Computed values

When InAlN2 [P3m1] (-1% biaxial strain in the (0001) plane) is calculated with PBEsol (remark: doubtful), the mean high-frequency relative permittivity is 6.370.

We ran PBE on orthorhombic BaSrZr2O6 [No. 44] and found that its mean high-frequency relative permittivity is 4.744 and its n_avg (long-wavelength limit, mean over directions) is 2.178.

As measured, GaP (F-43m) has an electronic permittivity of 9.036 (zincblende) and a refractive index of 2.964 (at 10000 nm). When GaP is calculated with PBE+D4, the mean high-frequency relative permittivity is 10.62, the n_avg (long-wavelength limit, mean over directions) is 3.259 and the birefringence (ne − no) is 0.000.

Experiment gives CaFCl (phase not stated) a refractive index of 1.635 (at 589 nm, least principal value). We ran AM05 on CaFCl [F-43m] and found that its mean high-frequency relative permittivity is 2.832, its n_avg (long-wavelength limit, mean over directions) is 1.683 and its birefringence (ne − no) is 0.000.

When SiC (P63mc) is measured, the electronic permittivity is 6.56 (4H, in the basal plane). We ran PBE on 4H-SiC [No. 186] and found that its mean high-frequency relative permittivity is 7.034.

In the lab, ZnTe (F-43m) shows an electronic permittivity of 7.4 and a refractive index of 2.72 (zincblende, at 2870 nm). We ran PBE+D2 on ZnTe and found that its mean high-frequency relative permittivity is 8.902, its n_avg (long-wavelength limit, mean over directions) is 2.984 and its birefringence (ne − no) is 0.000.

When tetragonal Li4PbSe2I2 [No. 123] (+3.6% [100] uniaxial strain, lateral dimensions fixed) is calculated with PBE (remark: doubtful), the mean high-frequency relative permittivity is 5.534 and the n_avg (long-wavelength limit, mean over directions) is 2.352.

We ran PBEsol on HgMg3S2Se2 [P3m1] (remark: doubtful) and found that its mean high-frequency relative permittivity is 5.683 and its n_avg (long-wavelength limit, mean over directions) is 2.384.

In experiments on SnO2 (P42/mnm), the electronic permittivity is 4 (rutile, directional average) and the refractive index is 2 (mean index). We ran PBEsol on rutile SnO2 (remark: doubtful) and found that its mean high-frequency relative permittivity is 4.637 and its n_avg (long-wavelength limit, mean over directions) is 2.153.

When spinel CdRh2O4 (cell parameters taken from ZnRh2O4) is calculated with PBE (remark: doubtful), the mean high-frequency relative permittivity is 8.662 and the n_avg (long-wavelength limit, mean over directions) is 2.943.

We ran LDA on K4CdP2 [R-3m] (remark: doubtful) and found that its mean high-frequency relative permittivity is 5.080 and its n_avg (long-wavelength limit, mean over directions) is 2.254.

We ran PBE on InGa5P6 [Cm] (+1.5% biaxial strain in the (001) plane) (remark: doubtful) and found that its mean high-frequency relative permittivity is 11.12 and its n_avg (long-wavelength limit, mean over directions) is 3.335.

When cubic Mg3ZnO4 [No. 221] is calculated with revPBE+U+D4, the mean high-frequency relative permittivity is 3.658, the n_avg (long-wavelength limit, mean over directions) is 1.913 and the birefringence (ne − no) is 0.000.

In the lab, unstrained CdS (hawleyite, F-43m) shows a refractive index of 2.5 (at 589 nm). In the lab, unstrained CdS (zincblende, F-43m) shows an electronic permittivity of 5.27. We ran PBE on zinc blende CdS (+1% isotropic strain within the (001) plane) (remark: doubtful) and found that its mean high-frequency relative permittivity is 6.262 and its n_avg (long-wavelength limit, mean over directions) is 2.502.

We ran PBE on Ca2SnTiO6 [Amm2] and found that its mean high-frequency relative permittivity is 4.552.

We ran PBE on CuAu-ordered Ga2PAs [P-4m2] (+1% biaxial strain in the (001) plane) (remark: doubtful) and found that its mean high-frequency relative permittivity is 13.34.